{"formula": "Ir2ZnAl", "sg": "Fm-3m", "xc": "PBEsol, quasi-harmonic to first order", "direction-averaged linear CTE at 300 K from PBEsol [ppm/K]": 8.2, "linear thermal expansivity α averaged from 300 K to 1000 K using the PBEsol functional [ppm/K]": 8.7, "thermodynamic Gruneisen parameter γth from PBEsol at T = 300 K": 2.06, "αV BT (300 K, PBEsol) [MPa/K]": 5.89}
{"formula": "L12 scandium trialuminide", "experiment": "linear thermal expansion coefficient = 16 10⁻⁶/K (polycrystal, 298 to 1173 K, push-rod dilatometry)", "xc": "PBEsol, quasi-harmonic to first order", "direction-averaged linear CTE at 300 K from PBEsol [ppm/K]": 13.0, "linear thermal expansivity α averaged from 300 K to 1000 K using the PBEsol functional [ppm/K]": 14.2, "thermodynamic Gruneisen parameter γth from PBEsol at T = 300 K": 1.58}
{"formula": "AlB2-type ZrB2", "sg": "P6/mmm", "experiment": "linear thermal expansion coefficient = 5.69 10⁻⁶/K (298 to 773 K)", "xc": "PBEsol, quasi-harmonic to first order", "direction-averaged linear CTE at 300 K from PBEsol [ppm/K]": 4.9, "linear thermal expansivity α averaged from 300 K to 1000 K using the PBEsol functional [ppm/K]": 6.6, "thermodynamic Gruneisen parameter γth from PBEsol at T = 300 K": 1.35}
{"formula": "trisodium hexafluoroaluminate (Na3AlF6)", "sg": "P-31c, trigonal", "xc": "PBEsol, quasi-harmonic to first order", "direction-averaged linear CTE at 300 K from PBEsol [ppm/K]": 26.3, "thermodynamic Gruneisen parameter γth from PBEsol at T = 300 K": 1.16, "αV BT (300 K, PBEsol) [MPa/K]": 3.07}
{"formula": "Fe4GaB4", "sg": "Immm, orthorhombic", "xc": "PBEsol, quasi-harmonic to first order", "direction-averaged linear CTE at 300 K from PBEsol [ppm/K]": 8.2, "linear thermal expansivity α averaged from 300 K to 1000 K using the PBEsol functional [ppm/K]": 9.8, "thermodynamic Gruneisen parameter γth from PBEsol at T = 300 K": 1.58, "αV BT (300 K, PBEsol) [MPa/K]": 5.93}
{"formula": "Tb2RuIn", "sg": "Fm-3m, cubic", "xc": "PBEsol, quasi-harmonic to first order", "direction-averaged linear CTE at 300 K from PBEsol [ppm/K]": 11.3, "linear thermal expansivity α averaged from 300 K to 1000 K using the PBEsol functional [ppm/K]": 11.6, "thermodynamic Gruneisen parameter γth from PBEsol at T = 300 K": 1.70, "αV BT (300 K, PBEsol) [MPa/K]": 3.15}
{"formula": "NiSi2P3", "sg": "Cmc21, orthorhombic", "xc": "PBEsol, quasi-harmonic to first order", "direction-averaged linear CTE at 300 K from PBEsol [ppm/K]": 3.3, "linear thermal expansivity α averaged from 300 K to 1000 K using the PBEsol functional [ppm/K]": 4.6, "thermodynamic Gruneisen parameter γth from PBEsol at T = 300 K": 0.55, "αV BT (300 K, PBEsol) [MPa/K]": 1.11}
{"formula": "BaBi2", "sg": "P21/m, monoclinic", "xc": "PBEsol, quasi-harmonic to first order", "direction-averaged linear CTE at 300 K from PBEsol [ppm/K]": 17.0, "linear thermal expansivity α averaged from 300 K to 1000 K using the PBEsol functional [ppm/K]": 17.0, "thermodynamic Gruneisen parameter γth from PBEsol at T = 300 K": 1.31, "αV BT (300 K, PBEsol) [MPa/K]": 1.51}
{"formula": "Zr4NbZn3", "sg": "Im-3m, cubic", "xc": "PBEsol, quasi-harmonic to first order", "direction-averaged linear CTE at 300 K from PBEsol [ppm/K]": 9.7, "linear thermal expansivity α averaged from 300 K to 1000 K using the PBEsol functional [ppm/K]": 10.2, "thermodynamic Gruneisen parameter γth from PBEsol at T = 300 K": 1.55, "αV BT (300 K, PBEsol) [MPa/K]": 3.43}
{"formula": "ThRuSi3", "sg": "I4mm", "xc": "PBEsol, quasi-harmonic to first order", "direction-averaged linear CTE at 300 K from PBEsol [ppm/K]": 7.3, "linear thermal expansivity α averaged from 300 K to 1000 K using the PBEsol functional [ppm/K]": 7.9, "thermodynamic Gruneisen parameter γth from PBEsol at T = 300 K": 1.43, "αV BT (300 K, PBEsol) [MPa/K]": 3.07}
{"formula": "CaB2C6", "sg": "P6/mmm", "xc": "PBEsol, quasi-harmonic to first order", "direction-averaged linear CTE at 300 K from PBEsol [ppm/K]": 4.8, "linear thermal expansivity α averaged from 300 K to 1000 K using the PBEsol functional [ppm/K]": 6.3, "thermodynamic Gruneisen parameter γth from PBEsol at T = 300 K": 0.85, "αV BT (300 K, PBEsol) [MPa/K]": 1.38}
{"formula": "rock-salt YAs", "sg": "Fm-3m", "xc": "PBEsol, quasi-harmonic to first order", "direction-averaged linear CTE at 300 K from PBEsol [ppm/K]": 9.7, "linear thermal expansivity α averaged from 300 K to 1000 K using the PBEsol functional [ppm/K]": 10.1, "thermodynamic Gruneisen parameter γth from PBEsol at T = 300 K": 1.43}